DFT results

* CsCl-type YZn, -3% uniaxial strain along [001]: MACE-MPA-0 (machine-learned potential) (remark: without LO-TO splitting) ω_max(Γ) 134 cm⁻¹
* IrCuAl2 (P4/mmm), on the lattice of NiCuAl2: PET-OMAD-S (machine-learned potential) (remark: without LO-TO splitting) ω_max(Γ) 442 cm⁻¹
* fluorite-type CoSi2, at 5 GPa: GFN1-xTB (tight binding) (remark: without LO-TO splitting) ω_max(Γ) 361 cm⁻¹
* rock salt YSb (Fm-3m, cubic): DFT (PBE) (remark: without LO-TO splitting) ω_max(Γ) 159 cm⁻¹
* InScN2 (R3m): DFT (PBEsol) (remark: without LO-TO splitting) ω_max(Γ) 587 cm⁻¹
* zinc blende ZnS, +2.4% biaxial strain in the (001) plane, other dimensions held: DFT (PBEsol) (remark: without LO-TO splitting) ω_max(Γ) 258 cm⁻¹ [measured: unstrained ZnS (F-43m): highest zone-centre phonon = 278 cm⁻¹ (at 16 K, by Raman scattering)]
* TaW2Cu (F-43m): DFT (PBEsol) (remark: without LO-TO splitting) ω_max(Γ) 188 cm⁻¹
* intermetallic Ti2CuAl (P4/mmm, tetragonal): r2SCAN meta-GGA (remark: without LO-TO splitting) ω_max(Γ) 319 cm⁻¹
* strontium tungsten selenide (SrWSe4) (I41/a, tetragonal): PET-OMAD-S (machine-learned potential) (remark: without LO-TO splitting) ω_max(Γ) 314 cm⁻¹
* Cd2BeSeTe2 (I-4m2): PET-OMat-S (machine-learned potential) (remark: without LO-TO splitting) ω_max(Γ) 436 cm⁻¹
* zinc blende ZnO: PET-OMAD-S (machine-learned potential) (remark: without LO-TO splitting) ω_max(Γ) 380 cm⁻¹ [measured: ZnO (P63mc): highest zone-centre phonon = 551.7 cm⁻¹ (single crystal, 10 K, inelastic neutron scattering)]
* scheelite SrWO4 (I41/a): PET-OMAD-S (machine-learned potential) (remark: without LO-TO splitting) ω_max(Γ) 906 cm⁻¹ [measured: highest zone-centre phonon = 921 cm⁻¹ (room-temperature Raman scattering)]
* hcp Y: DFT (PBEsol) (remark: without LO-TO splitting) ω_max(Γ) 153 cm⁻¹
* hafnium oxide (HfO2) (I41/amd, tetragonal), on the lattice of TiO2: DFT-LDA (remark: without LO-TO splitting) ω_max(Γ) 904 cm⁻¹ [measured: unstrained HfO2 (P21/c): highest zone-centre phonon = 773 cm⁻¹ (Raman scattering)]
* L21 AuAgZn2: PET-OMAD-S (machine-learned potential) (remark: without LO-TO splitting) ω_max(Γ) 156 cm⁻¹
* AlBAs2 (P-4m2): DFT (PBEsol) (remark: without LO-TO splitting) ω_max(Γ) 604 cm⁻¹
* NaCl-type RbH: DFT (PBE) (remark: without LO-TO splitting) ω_max(Γ) 396 cm⁻¹
* CsCl-type ZrRu, +3% biaxial strain in the (001) plane, other dimensions held: PET-MAD-S 1.6 (machine-learned potential) (remark: without LO-TO splitting) ω_max(Γ) 149 cm⁻¹
* L12 Ag3In, -0.5% biaxial strain in the (001) plane: DFT (PBEsol) (remark: without LO-TO splitting) ω_max(Γ) 157 cm⁻¹
* A15 Zr3Au (Pm-3n): PET-OMAD-S (machine-learned potential) (remark: without LO-TO splitting) ω_max(Γ) 225 cm⁻¹
* intermetallic TiRhAl2 (P4/mmm, tetragonal): r2SCAN meta-GGA (remark: without LO-TO splitting) ω_max(Γ) 395 cm⁻¹
* B1 LaS, -1.6% biaxial strain in the (001) plane: DFT (PBE) (remark: without LO-TO splitting) ω_max(Γ) 274 cm⁻¹
* lithium copper antimonide (Li2CuSb) (P63/mmc, hexagonal): DFT (PBEsol) (remark: without LO-TO splitting) ω_max(Γ) 393 cm⁻¹
* Zn2STe (P-4m2, tetragonal): DFT (PBEsol) (remark: without LO-TO splitting) ω_max(Γ) 264 cm⁻¹